Simulation summary

[PBEsol] WZ indium monophosphide(10-10) surface, slab thickness = 14.5 Å: theoretical direct band gap = 0.806 eV [experimental value: InP (P63mc): band gap 1.42 eV (nanostructure, 300 K, photoluminescence)]
[r2SCAN] GaP (gallium monophosphide), (110) surface plane, slab thickness = 11.7 Å: theoretical direct band gap = 2.109 eV [experimental value: bulk GaP (F-43m): smallest direct gap 2.78 eV (298 K, at zone centre)]
[PBEsol] LiInO2 (space group I41/amd): theoretical direct band gap = 2.247 eV
[r2SCAN+rVV10] AgInI4 (space group P2/m): theoretical direct band gap = 1.137 eV
[HSEsol] wurtzite ZnTe (space group P63mc): theoretical direct band gap = 1.928 eV [experimental value: ZnTe (P63mc): band gap 2.3 eV (nanostructure, micro-photoluminescence of single nanowires at room temperature)]
[HSEsol] rhombohedral BiSb (bismuth antimonide) (space group R3m), (11-20) surface plane, slab thickness = 11.1 Å (remark: doubtful: the step to a band edge, which was taken from another method's bands, may not hold here): theoretical direct band gap = 0.402 eV
[r2SCAN+rVV10] α-quartz SiO2 (space group P3121): theoretical direct band gap = 6.505 eV [experimental value: SiO2 (P42/mnm): optical gap 8.75 eV (single crystal, 290 K, optical absorption threshold)]
[HSE06@PBE] orthorhombic SnSiO4(010) surface (space group Cmmm), slab thickness = 6.4 Å: theoretical direct band gap = 3.541 eV
[revPBE] AlNbO4 (space group Cmmm): theoretical direct band gap = 1.535 eV
[PW91] gamma-copper monobromide (space group F-43m): theoretical direct band gap = 0.862 eV [experimental value: band gap 2.94 eV (cubic, 293 K)]
[PBE] valentinite (antimony sesquioxide), (001) surface plane, slab thickness = 8.1 Å: theoretical direct band gap = 2.063 eV [experimental value: bulk Sb2O3 (orthorhombic, Pccn): optical gap 3.3 eV]
[HSE03] monoclinic AlAgSSe(010) surface (space group Cc), slab thickness = 4.2 Å: theoretical direct band gap = 3.748 eV
[PBE0@PBE] RbO3Br (space group R3m) (remark: doubtful: the step to a band edge, which was taken from another method's bands, may not hold here): theoretical direct band gap = 6.297 eV
[HSE06@PBE] monoclinic BaSeS3(001) surface (space group P21/m), slab thickness = 13.6 Å: theoretical direct band gap = 1.998 eV
[PBE+D3] monoclinic BiSbTe3 (space group P2/m), isolated sheet, 2-layer stack: theoretical direct band gap = 0.457 eV
[HSE06@PBE] Si2Ge2H, isolated sheet: theoretical direct band gap = 1.436 eV
[PBEsol] rhombohedral SiGe (space group R-3m): theoretical direct band gap = 0.463 eV
[HSE06] rhombohedral MgSiO3 (magnesium metasilicate) (space group R3c), (11-20) surface plane, slab thickness = 9.8 Å: theoretical direct band gap = 5.051 eV [experimental value: bulk MgSiO3 (enstatite, Pbca): band gap 8.8 eV (300 K, normal-incidence specular reflectance)]
[HSE06] wakefieldite (yttrium vanadate), (100) surface plane, slab thickness = 10.7 Å: theoretical direct band gap = 4.522 eV [experimental value: bulk YVO4 (I41/amd): optical gap 4.0 eV (approximate absorption edge)]
[HSEsol] trigonal SnGe2Se2Te(11-20) surface (space group P3m1), slab thickness = 8.3 Å: theoretical direct band gap = 1.284 eV
[r2SCAN] tetragonal WSiO4(110) surface (space group I41md), slab thickness = 6.5 Å: theoretical direct band gap = 0.576 eV
[PBEsol] tetragonal Pb5SSe4(110) surface (space group I4/mmm), slab thickness = 6.1 Å: theoretical direct band gap = 1.166 eV
[HSE06] 4H-stannic selenide, isolated sheet, 1 monolayer: theoretical direct band gap = 1.795 eV [experimental value: bulk SnSe2 (CdI2 type (C6), P-3m1): smallest direct gap 1.62 eV (direct transition, optical absorption)]
[PBE0@PBE] As2Se3 (space group C2/m): theoretical direct band gap = 1.653 eV [experimental value: As2Se3 (phase not stated): smallest direct gap 2.0 eV (single crystal, 300 K, optical absorption)]